{"formula": "hexagonal ScNiAl", "sg": "P-62m", "xc": "PET-OMat-S (machine-learned potential)", "V/N [Å3/atom]": 16}
{"formula": "tetragonal AuAg3", "sg": "I4/mmm", "case": "(001)-plane biaxial strain: -3%", "xc": "MACE-MPA-0 (machine-learned potential)", "V/N [Å3/atom]": 18}
{"formula": "rhombohedral ordered Cd0.8Mg0.2S0.2Te0.8", "sg": "R3m", "xc": "N12", "V/N [Å3/atom]": 32}
{"formula": "MAX-phase Zr2GaC", "xc": "r2SCAN+rVV10", "V/N [Å3/atom]": 17}
{"formula": "orthorhombic Ga2SeTe2", "sg": "Imm2", "case": "(001)-plane biaxial strain: +2%", "xc": "PBEsol", "V/N [Å3/atom]": 29}
{"formula": "orthorhombic MgSi", "sg": "Pnma", "xc": "r2SCAN+SOC", "V/N [Å3/atom]": 19}
{"formula": "triclinic Lu3CuO6", "sg": "P-1", "xc": "PBEsol", "V/N [Å3/atom]": 12}
{"formula": "zeta′-Au5Sn", "case": "uniaxial strain ∥ [0001]: +1.5%", "xc": "r2SCAN+D3(BJ)-ATM+SOC", "V/N [Å3/atom]": 18, "experimental value": "unstrained Au5Sn (R32): volume = 17.88 Å³/atom (diffraction)"}